[r2SCAN] CuTiN2 in P63/mmc, hexagonal: volume = 12 Å³ per atom
[PBE] Th2Os2I in P-6m2: volume = 28 Å³ per atom
[r2SCAN] MgPtAu in Cmmm, orthorhombic: volume = 16 Å³ per atom
[r2SCAN] Sr3Ca2Ti2O7(O2)2 in C2/m, monoclinic: volume = 13 Å³ per atom
[PBE] LiPt2 in Fd-3m, cubic: volume = 17 Å³ per atom; vs experiment: volume 18.29 Å³/atom (diffraction)
[r2SCAN] BaAcGaO4 in I4mm: volume = 15 Å³ per atom
[r2SCAN+rVV10] Th2PaSbO5 in P4/nmm, tetragonal: volume = 16 Å³ per atom
[r2SCAN] rock-salt CsH in Fm-3m: volume = 32 Å³ per atom; vs experiment: volume 32.40 Å³/atom (diffraction)
[r2SCAN] Ca3Mg4Si4 in Cm, monoclinic: volume = 22 Å³ per atom
[r2SCAN] α-WO3 in P4/nmm, tetragonal, no spin: volume = 14 Å³ per atom; vs experiment: WO3 (P4/nmm): volume 13.83 Å³/atom (diffraction)
[r2SCAN] MnFeCo4Ge2 in P4/mmm: volume = 12 Å³ per atom
[r2SCAN] Ru2Rh5Sn in P4/mmm, tetragonal: volume = 14 Å³ per atom
[r2SCAN] Mg3Ti2O5 in I4/mmm, tetragonal: volume = 9 Å³ per atom
[r2SCAN] BaNi2Al9 in P6/mmm, hexagonal: volume = 18 Å³ per atom
[r2SCAN] cubic Laves phase SrIr2, no spin: volume = 19 Å³ per atom
[r2SCAN] Y2Ru5B4 in Fmmm: volume = 14 Å³ per atom